DFT results

chalcopyrite GaLiSe2
functional: HSE12
calculated E_g: 3.51 eV
experiment: band gap = 3.4 eV (powder, optical band gap)

HfSn2Te6 (C2/m), -1.5% uniaxial strain along [001], other dimensions held
functional: HSE06+D3(BJ)
calculated E_g: 0.00 eV

CoPt4Ni3 (I4/mmm)
functional: TPSS
calculated E_g: 0.00 eV

Ge2Bi2Te5 (Cm), -0.8% biaxial strain in the (100) plane
functional: r2SCAN meta-GGA
calculated E_g: 0.26 eV

orthorhombic Li8SnPbO8 (lithium tin lead oxide) (No. 38)
functional: DD-RSH-CAM
calculated E_g: 5.24 eV

CsTlSe (P4/nmm)
functional: HSE06 hybrid DFT
calculated E_g: 1.60 eV

monoclinic Ni3Sn4 intermetallic (No. 12), uniaxial strain ε = -2.4% along [100]
functional: SG4
calculated E_g: 0.00 eV
experiment: unstrained Ni3Sn4 (C2/m): band gap = 0 eV (metallic, no gap)

triclinic HfZrPdS6 (hafnium zirconium palladium sulfide) (No. 1), under biaxial strain of -2% in the (010) plane
functional: HSEsol
calculated E_g: 1.23 eV

Ga3AlSe2S2 (P3m1), -1.2% uniaxial strain along [1-100]
functional: HSE06+D3
calculated E_g: 2.13 eV

rhombohedral Hf2GaC (hafnium gallium carbide) (No. 160), at 2 gigapascals
functional: DFT (PBEsol)
calculated E_g: 0.00 eV

rock-salt HgSe, at 1.5 gigapascals
functional: rSCAN
calculated E_g: 0.00 eV
experiment: HgSe (F-43m) at ambient pressure: band gap = 0.0 eV (zero-gap material)

orthorhombic InCu2BSe4 (No. 42)
functional: HSE06 hybrid DFT
calculated E_g: 0.85 eV